Calculated properties

Experimentally, KTaO3 (Pm-3m) has a highest zone-centre phonon of 546 cm⁻¹ (single crystal, 300 K, hyper-Raman scattering).
Q: What does DFT (PBEsol) give for cubic perovskite potassium tantalate (remark: without LO-TO splitting)?
A: The highest Γ-point phonon frequency is 527 cm^-1.

In the lab, SiC (F-43m) shows a highest zone-centre phonon of 797.5 cm⁻¹ (3C (zinc blende), 292 K, FTIR reflectance).
Task: estimate the r²SCAN+D3 result for 3C-silicon carbide (#216) (remark: without LO-TO splitting).
Answer: highest Γ-point phonon frequency 807 cm^-1